DFT results

nickel aluminum oxide (NiAl2O4) (Cm, monoclinic) by r2SCAN+U => volume 9.3 Å³ per atom
C12H16B2CaO6 (P-1, triclinic) by r2SCAN+rVV10 => volume 9.0 Å³ per atom
Sr2Pt8P (Amm2, orthorhombic) by r2SCAN => volume 18.6 Å³ per atom
SrZnSn (P6_3/mmc, hexagonal) by r2SCAN => volume 28.2 Å³ per atom
Ti2Mn2Ir2GeSi (P-4m2, tetragonal) by r2SCAN => volume 13.0 Å³ per atom
CsLiLa2Te4 (Cmcm, orthorhombic) by r2SCAN+rVV10 => volume 37.4 Å³ per atom
Zr3NbRu4 (Pmmm, orthorhombic) by r2SCAN => volume 16.9 Å³ per atom
ScZrAu2 (Pm, monoclinic) by r2SCAN => volume 20.2 Å³ per atom
Y3Si2O6Cl5 (C2/m) by r2SCAN => volume 19.4 Å³ per atom; vs measured: volume 19.24 Å³/atom (diffraction)
Au2ZnSn2 (P2_1/m, monoclinic) by r2SCAN => volume 21.0 Å³ per atom
cobalt dioxide (CoO2) (C2/m, monoclinic) by r2SCAN+U+rVV10 => volume 9.9 Å³ per atom; vs measured: CoO2 (Cm): volume 10.12 Å³/atom (diffraction)
NiCu4Zn4 (I4/mmm) by r2SCAN => volume 12.2 Å³ per atom